DFT results

C5H8S3 (C2/c)
functional: HSE06+D3
volume per atom: 12.1 Å³/atom

HfPdNi2Si4 (Pm), +1.2% uniaxial strain along [001]
functional: r2SCAN meta-GGA
remark: doubtful: it relaxed to a cell whose proportions differ from the given one's by over 8%
volume per atom: 13.8 Å³/atom

AgYS2 (R3m)
functional: HSE06 hybrid DFT
volume per atom: 23.8 Å³/atom

V5TaSiC3 (P3m1)
functional: DFT-LDA
volume per atom: 11.4 Å³/atom

Li2CuPS4 (I-42m)
functional: r2SCAN meta-GGA
volume per atom: 18.3 Å³/atom

PbB2SnO6 (R-3)
functional: MACE-MPA-0 (machine-learned potential)
volume per atom: 12.5 Å³/atom

Sn3GeSi8 (Cm), -2.25% uniaxial strain along [001]
functional: DFT-LDA
volume per atom: 24.0 Å³/atom

Co (Fm-3m)
functional: DFT-LDA
volume per atom: 10.1 Å³/atom
experiment: volume = 11.13 Å³/atom (291 K, diffraction)

BaPtTeSe6 (P312)
functional: DFT (PBEsol)
volume per atom: 29.6 Å³/atom

Ge3Sn2S3Te2 (Cm)
functional: DFT (PBEsol)
volume per atom: 23.9 Å³/atom

NiPt6In (P4/mmm), biaxially strained by +2% in the (100) plane
functional: MACE-MPA-0 (machine-learned potential)
volume per atom: 15.8 Å³/atom

ordered Mg0.25Hg0.75Se0.75Te0.25 (Amm2)
functional: DFT (PBEsol)
volume per atom: 29.7 Å³/atom

thortveitite-type scandium digermanate (C2/m)
functional: DFT (PBEsol)
volume per atom: 12.4 Å³/atom

TiWAlC (P-6m2), -0.5% axial strain in the [1-100] direction
functional: DFT (PBEsol)
volume per atom: 13.2 Å³/atom

CaZnAs (C2/m)
functional: HSE06 hybrid DFT
volume per atom: 23.1 Å³/atom

Ga2B4N5Sb (P3m1)
functional: rVV10
volume per atom: 11.4 Å³/atom